{"compound": "O3-NaO2Sc", "system": "+2% biaxial strain in the (0001) plane", "method": "DFT (PBE)", "remark": "doubtful", "hole effective mass mh* harmonically averaged over directions [mₑ]": 0.998}
{"compound": "CsCl-type AgSc", "method": "PET-OMAD-S (machine-learned potential)", "atomic volume [Å³ per atom]": 19.3, "measured": "volume 19.86 Å³/atom (diffraction)"}
{"compound": "α-boron", "system": "at 10 GPa", "method": "PET-MAD-S 1.6 (machine-learned potential)", "lattice thermal conductivity at 300 K, averaged over x, y and z [W/(m·K)]": 121.4, "phonon thermal conductivity κph in the plane normal to c at 300 K [W/(m·K)]": 117.3, "lattice contribution to the c-axis thermal conductivity at 300 K [W/(m·K)]": 129.4, "average lattice thermal conductivity of the isotopically pure crystal at 300 K [W/(m·K)]": 140.1, "measured": "B (phase not stated) at ambient pressure: thermal conductivity 27 W/(m K) (300 K); B (rhombic) at ambient pressure: thermal conductivity 27.4 W/(m K) (298 K); B (β, R-3m) at ambient pressure: thermal conductivity 27 W/(m K) (single crystal, 290 K, averaged over crystal directions)"}
{"compound": "Al2LiRh", "space_group": "Fm-3m", "method": "DFT-LDA", "lowest ω_opt(Γ) (< 0 if imaginary) [cm⁻¹]": 215.3}
{"compound": "Al2BeC2", "space_group": "P-3m1", "method": "DFT-LDA", "hole effective mass mh* harmonically averaged over directions [mₑ]": 0.528}
{"compound": "As2OSi2", "space_group": "Cmc2_1", "method": "PET-MAD-S 1.6 (machine-learned potential)", "arithmetic mean of the Voigt and Reuss shear moduli [GPa]": 33.78, "Young's modulus (Voigt–Reuss–Hill average) [GPa]": 76.10, "Hill-averaged Poisson ratio": 0.127, "polycrystalline P-wave velocity [km/s]": 4.670, "transverse wave speed cT in a polycrystalline solid [km/s]": 3.054, "θD from the mean sound velocity [K]": 364.9}
{"compound": "BGaP2", "space_group": "P3m1", "method": "SevenNet-l3i5 (machine-learned potential)", "enthalpy of formation [eV per atom]": -0.12}
{"compound": "AlCuMoW", "space_group": "F-43m", "method": "r2SCAN meta-GGA", "near-Fermi-level density of states (DOS, window half-width ≈ 0.2 eV) [states/eV per atom]": 0.488, "mean Fermi speed [10⁵ m/s]": 5.606, "arithmetic mean of the Voigt and Reuss shear moduli [GPa]": 52.56, "Young's modulus (Voigt–Reuss–Hill average) [GPa]": 145.3, "C11 [GPa]": 228.7, "C12 [GPa]": 194.6}